Computed values

Compound	Space group	Theory	Result	experiment
ZnAl2Se4	Pm	r²SCAN+rVV10	energy above the convex hull 53 meV per atom; cohesive energy per atom 3.78 eV atom⁻¹; volumetric mass density 4.32 g/cm3	ZnAl2Se4 (I-4): density 4.37 g/cm³ (direct experimental density, not x-ray)
RbLaPo2	No. 166	r²SCAN+rVV10	calculated VBM–CBM gap 1.71 eV	-
Co5FeS8	No. 216	HSE06	calculated direct band gap 1.96 eV	-
B1 SrS	-	GW (G0W0 from r²SCAN)	calculated VBM–CBM gap 4.38 eV	band gap 4.1 eV
Na3CrRh2Se6	No. 12	r²SCAN shifted to the HSE06 gap	index of refraction at 589 nm for light polarized perpendicular to the ab-plane 3.61; refractive index at 589 nm for light polarized at 13° to a 4.63; index of refraction at 589 nm along a principal axis tilted 13° from b 4.78	-
YAu7Al5	Imm2	r2SCAN	unscreened intraband plasma energy 3.74 eV; lowest bare plasma energy over all polarisations 3.32 eV; first (lowest) plasmon energy 13.62 eV; localised surface plasmon Q factor (−ε_1/ε_2) for 633 nm light 0.60; solar absorptivity of the opaque material 31 %; fraction of daylight transmitted by a 10-nm-thick film 21 %	-
BaLaTe4	No. 12	r²SCAN+rVV10	stiffness matrix element C44 20.8 GPa; stiffness matrix element C55 24.4 GPa; stiffness matrix element C66 12.6 GPa; stiffness matrix element C15 4.7 GPa; stiffness matrix element C25 -5.8 GPa; stiffness matrix element C35 4.2 GPa	-
SbPCl4F6	No. 85	r²SCAN+rVV10 shifted to the HSE06 gap	energy at which direct absorption first reaches 1 per micrometre 6.52 eV; calculated absorption onset energy minus bandgap 0.12 eV; energy at which direct absorption first reaches 10 per micrometre 7.11 eV; α_direct at λ = 589 nm 0.00 per μm; ideal solar cell efficiency η (thickness L = 0.5 μm, direct absorption) 0.0 %	-